Calculated properties

## Li4As3PSe8 in Cm
PET-OMat-S (machine-learned potential) results
Hill-averaged shear modulus GH: 13.80 GPa
Hill Young's modulus EH: 33.29 GPa
max. Γ phonon freq. (computed cell): 382.4 cm-1
LiAsSe2–LiPSe2 mixing energy (C2/m endmembers as reference): 0.379 meV atom⁻¹
Poisson's ratio (Voigt–Reuss–Hill average): 0.206
polycrystalline longitudinal elastic wave velocity vl: 2.967 km/s

## hexagonal perovskite RbNiCl3
DFT (PBEsol) results
remark: not the ground state
Hill-averaged shear modulus GH: 6.85 GPa
Hill Young's modulus EH: 18.48 GPa
elastic constant C11: 35.23 GPa
elastic constant C12: 11.92 GPa
elastic constant C13: 8.53 GPa
elastic constant C33: 56.56 GPa
lab value: C11 37.1 GPa (295 K, Brillouin scattering), C33 54.2 GPa (at room temperature, by Brillouin scattering)

## ZnCdRh4O8 in F-43m
DFT (PBEsol) results
Hill-averaged shear modulus GH: 47.23 GPa
Hill Young's modulus EH: 130.8 GPa
max. Γ phonon freq. (computed cell): 653.4 cm-1
ZnRh2O4–CdRh2O4 mixing energy (Fd-3m endmembers as reference): 13.6 meV atom⁻¹
Poisson's ratio (Voigt–Reuss–Hill average): 0.385
polycrystalline longitudinal elastic wave velocity vl: 5.847 km/s

## SrCa2PbO in P4/mmm
WC results
remark: doubtful
Hill-averaged shear modulus GH: 45.66 GPa
Hill Young's modulus EH: 107.2 GPa
Poisson's ratio (Voigt–Reuss–Hill average): 0.174
polycrystalline longitudinal elastic wave velocity vl: 4.611 km/s
S-wave velocity of the polycrystalline material: 2.895 km/s
elastic Debye temperature θD: 329.8 K

## Si3Sn2Ge in Cm
PET-OMat-S (machine-learned potential) results
Hill-averaged shear modulus GH: 38.25 GPa
Hill Young's modulus EH: 94.13 GPa
max. Γ phonon freq. (computed cell): 445.8 cm-1
SiGe–SiSn mixing energy (Cm endmembers as reference): 4.144 meV atom⁻¹
Poisson's ratio (Voigt–Reuss–Hill average): 0.231
Vickers hardness HV from an empirical formula: 5.776 GPa

## Mg2Cd2HgTe2Se3 in P1
PET-OMat-S+D3(BJ) (machine-learned potential) results
Hill-averaged shear modulus GH: 12.86 GPa
Hill Young's modulus EH: 35.18 GPa
max. Γ phonon freq. (computed cell): 293.9 cm-1
Mg2Cd2HgTe5–Mg2Cd2HgSe5 mixing energy (C2 endmembers as reference): 16.97 meV atom⁻¹
Poisson's ratio (Voigt–Reuss–Hill average): 0.368
polycrystalline longitudinal elastic wave velocity vl: 3.398 km/s

## Ga4AlP2As3 in Cm
GFN1-xTB (tight binding) results
Hill-averaged shear modulus GH: 32.57 GPa
Hill Young's modulus EH: 82.78 GPa
max. Γ phonon freq. (computed cell): 378.3 cm-1
Poisson's ratio (Voigt–Reuss–Hill average): 0.271
Vickers hardness HV from an empirical formula: 4.918 GPa
polycrystalline longitudinal elastic wave velocity vl: 4.914 km/s

## RbLaCl4 in R-3m
PET-OMAD-S (machine-learned potential) results
Hill-averaged shear modulus GH: 18.55 GPa
Hill Young's modulus EH: 48.22 GPa
elastic constant C11: 82.93 GPa
elastic constant C12: 47.03 GPa
elastic constant C13: 27.03 GPa
elastic constant C33: 37.47 GPa

## Ta3CoW2Mo3 in R3
MACE-MPA-0 (machine-learned potential) results
Hill-averaged shear modulus GH: 90.03 GPa
Hill Young's modulus EH: 242.3 GPa
max. Γ phonon freq. (computed cell): 206.2 cm-1
TaWMo–TaCoMo mixing energy (P3m1 endmembers as reference): 25.00 meV atom⁻¹

## Zn4SnGeSi2N8 in P1
PET-OMAD-S (machine-learned potential) results
Hill-averaged shear modulus GH: 91.35 GPa
Hill Young's modulus EH: 233.8 GPa
max. Γ phonon freq. (computed cell): 835.4 cm-1
Zn2GeSiN4–Zn2SnSiN4 mixing energy (Pc endmembers as reference): 0.765 meV atom⁻¹

## Nb4Si3C in Pm-3m
PET-OMAD-S (machine-learned potential) results
Hill-averaged shear modulus GH: 72.85 GPa
Hill Young's modulus EH: 192.4 GPa
max. Γ phonon freq. (computed cell): 437.9 cm-1

## chalcopyrite ZnGeAs2
DFT (PBE) results
Hill-averaged shear modulus GH: 37.07 GPa
Hill Young's modulus EH: 92.29 GPa
elastic constant C11: 94.51 GPa
elastic constant C12: 42.78 GPa
elastic constant C13: 43.43 GPa
elastic constant C33: 93.87 GPa

## KSn2SiP3 in Pmc21
PET-OMAD-S (machine-learned potential) results
Hill-averaged shear modulus GH: 14.03 GPa
Hill Young's modulus EH: 34.45 GPa
max. Γ phonon freq. (computed cell): 489.3 cm-1
KSn3P3–KSi3P3 mixing energy (Pnma endmembers as reference): 32.71 meV atom⁻¹
Poisson's ratio (Voigt–Reuss–Hill average): 0.228
polycrystalline longitudinal elastic wave velocity vl: 3.281 km/s

## FeCu in P4/mmm
EAM (force field) results
Hill-averaged shear modulus GH: 33.96 GPa
Hill Young's modulus EH: 93.25 GPa
elastic constant C11: 211.6 GPa
elastic constant C12: 44.53 GPa
elastic constant C13: 110.7 GPa
elastic constant C33: 145.8 GPa

## WMoSe2S2 in P3m1
LDA+SOC results
Hill-averaged shear modulus GH: 44.86 GPa
Hill Young's modulus EH: 107.2 GPa
Poisson's ratio (Voigt–Reuss–Hill average): 0.196

## ordered InP0.6Sb0.4 in Imm2
DFT (PBEsol) results
Hill-averaged shear modulus GH: 26.50 GPa
Hill Young's modulus EH: 68.44 GPa
Poisson's ratio (Voigt–Reuss–Hill average): 0.291
Vickers hardness HV from an empirical formula: 4.001 GPa
polycrystalline longitudinal elastic wave velocity vl: 4.136 km/s
S-wave velocity of the polycrystalline material: 2.244 km/s